DFT results

| compound | symmetry | system | theory | remark | result | expt. |
|---|---|---|---|---|---|---|
| ScVTe$_{10}$ | - | two-dimensional (2D) nanosheet | GGA-PBE | doubtful | work function 4.77 eV | - |
| Mg$_{2}$MoC$_{2}$F | P$\bar{6}$m2 | keeping the Mg$_{2}$MoN$_{2}$F lattice | r²SCAN | - | density of states within about 0.2 eV of the Fermi level 0.450 states/eV per atom | - |
| Ge3Si | R3m | +2.4% biaxial strain in the (11-20) plane | GGA-PBE | without LO-TO splitting | top optical phonon 368 cm⁻¹ | - |
| wurtzite boron phosphide | - | - | GFN1-xTB (tight binding) | - | volume 12.0 Å³ per atom | BP (F-43m): volume 11.77 Å³/atom (diffraction) |
| Th$_{3}$In$_{5}$ | Cmcm | - | r²SCAN | - | volume 27.8 Å³ per atom | - |
| LaLuSc$_{2}$O$_{6}$ | P$\bar{3}$m1 | (0001) in-plane biaxial strain of +1% | HSE | - | theoretical smallest direct gap 4.823 eV | - |
| GaP | P-6m2 | - | PET-MAD-S 1.6 (machine-learned potential) | - | bulk modulus 88 GPa | GaP (F-43m): bulk modulus 88.7 GPa |
| InGa$_{2}$Al$_{3}$Sb$_{6}$ | P31m | under uniaxial strain of -3.6% in the [0001] direction | GGA-PBE | - | energy relative to the unstrained cell 12.21 meV/atom; uniaxial stress, positive in tension -3.382 GPa | - |